First-principles data

Ba₂ZnTeO₆ [Fm3̄m] by r²SCAN => ρ 6.93 g cm⁻³, formation energy with respect to competing phases -41 meV atom⁻¹, atomization energy per atom 4.69 eV atom⁻¹
LaBiO₃ [R3c] by r²SCAN, at 0 K, by one route => Psp 20.8 μC/cm²
SrPd₄Te₂ (110) [P4₂/mnm] by r²SCAN => γ_surf 0.76 J/m^2
Bi₂O₂(SO₄) [C2/c], Bi-site Co by r²SCAN, against HSE06's band edges => donor CTL below the CB minimum 3.12 eV, acceptor ionization energy ΔEA from the valence band edge 1.50 eV, deepest defect transition level, from the nearer of the VBM and CBM 1.50 eV
Ba3GeCl2 [C2/m] by r²SCANh => cell volume per atom 37.1 Å³ per atom
MgZr₄N₅ [I4/m] by r²SCAN => surface energy of the most stable facet and termination in the N-rich limit 1.51 J/m^2, electron work function for the energetically most favorable surface orientation and termination in the nitrogen-rich limit 2.24 eV
HfTi₅N₅ (010) [C2/m] by RPBE => DFT-RPBE adsorption energy E_ads of H -0.50 eV
Y₁₂Cu₅In [Immm] by GGA-PBEsol => ρ 5.58 g cm⁻³, formation energy with respect to competing phases 5 meV atom⁻¹, DOS at EF 0.85 per eV per atom
Ca₂ZrO₄ [Pbam], interstitial Cu by r²SCAN, against HSE06's band edges => donor CTL below the CB minimum 1.05 eV, deepest defect transition level, from the nearer of the VBM and CBM 1.65 eV, acceptor ionization energy ΔEA from the valence band edge 4.42 eV
Ti₂NbSn [Cmcm], interstitial F by r²SCAN => interstitial fluorine binding energy 2.20 eV, effective volume of one added fluorine atom 7.2 Å³, ΔM_tot of the cell on adding one F atom 0.00 Bohr magnetons
MgFeCrO₄ [P4₁22] by r²SCANh => cell volume per atom 10.2 Å³ per atom
β-Li₂BeSiO₄ by r²SCAN => electron band mass 0.58 mₑ
Ni3Ga [Pm-3m] by OFR2 => ρ 9.27 g cm⁻³, DOS at EF 0.65 per eV per atom
SrPd₅ [P6/mmm] by r²SCAN with the RPA's correction => RPA-corrected average energy of a set of vacancies 1.37 eV
K₃Mn₂O₈ [R3̄m] by r²SCAN (on a learned potential's structures, which DFT didn't relax again where its forces were small, with any size correction from that potential's own relaxations) => interstitial Cu migration barrier along the lowest-energy path 0.336 eV
HfCd [P4/nmm] by r²SCAN => shear elastic modulus 39 GPa, Young modulus 102 GPa
Sc₄SbTe₄ [C2/m] by r²SCAN => average surface energy of the equilibrium crystal shape 0.40 J/m^2, surface area fraction of the dominant form on the equilibrium crystal shape 51 %, flatness of the equilibrium crystal habit 1.28, elongation of the equilibrium crystal shape 1.04, degree of sphericity of the equilibrium crystal habit 0.84, energy of formation of a 5 nm nanocrystal -1.270 eV atom⁻¹
Ti₃SiC₂ MAX phase, dilute O solute by r²SCAN => C-site substitutional solution enthalpy of O -4.56 eV, solution energy of O on the C site at saturation 0.61 eV, change in supercell volume on replacing one carbon atom with oxygen -3.1 Å³
Tb₂MgGe₂ [P4/mbm] by r²SCAN => minimum site-exchange energy of two unlike atoms 2.12 eV
ordered AgIn₀.₅Ga₀.₅O₂ [P2/m] by r²SCAN+rVV10 => cell volume per atom 13.2 Å³ per atom
TaNbW (111) [Fmm2] by GGA-PBEsol => γ_surf 3.11 J/m^2
Mg₄Al₆O₁₃ [I4̄3m] by a hybrid's calculation of manganese's light (HSE06 ΔSCF on r²SCAN+U's structure, scaled to measurement) => photon energy of Mn(II) emission 2.401 eV
gamma2-Mn₅Al₈ by r²SCAN => calculated energy band gap 0.00 eV
RbNd₂CuS₄ (001) [Cmcm] by r²SCAN+rVV10 => γ_surf 0.63 J/m^2
periclase (MgO), interstitial N by the study of a defect (r²SCAN, against HSE06's band edges) => E_f(defect) at EF = (EV + EC)/2 for the most favorable chemical potentials 7.40 eV, formation energy of the interstitial with the Fermi level at midgap, referenced to the pure element 6.37 eV
MgAg₄In (001) [C2/m] by r²SCAN (remark: on the MgAg2 side of (001), nearest to Ag and Mg) => H₂ dissociation barrier starting from the gas-phase molecule at the r2SCAN level 0.968 eV, ETS for H₂ dissociation in r2SCAN 0.97 eV
Pt15SiB16 [Cm] by r²SCAN => ρ 14.03 g cm⁻³, formation energy with respect to competing phases 94 meV atom⁻¹, atomization energy per atom 6.06 eV atom⁻¹, DOS at EF 0.21 per eV per atom
NiAs₂O₄ [P4₂/mbc] by a search for hops corrected in HSE06 (with a learned potential, which alone relaxed some or all structures) => HSE06 migration barrier of interstitial Cu along the lowest-energy path 0.044 eV
Lu₇Nb₈VC₁₆ [P1̄] by r²SCAN => cell volume per atom 12.2 Å³ per atom
Zr5Ge4 [P63/mcm], (21-32) surface by r²SCAN => γ_surf 1.83 J/m^2
CdI2-type RhTe₂ (0001) by rev-vdW-DF2 => γ_surf 0.40 J/m^2
Cu₂HgSiTeS₃ [Cm] by r²SCAN+rVV10 => cell volume per atom 21.0 Å³ per atom